DFT results

compound; space group; method; volume [Å³/atom]; measured
cubic NaTaO3; Pm-3m; MACE-MPA-0 (machine-learned potential); 12.6; volume 12.15 Å³/atom (diffraction)
B8 Cd1 Ta3; P6/mmm; PBEsol; 9.8; -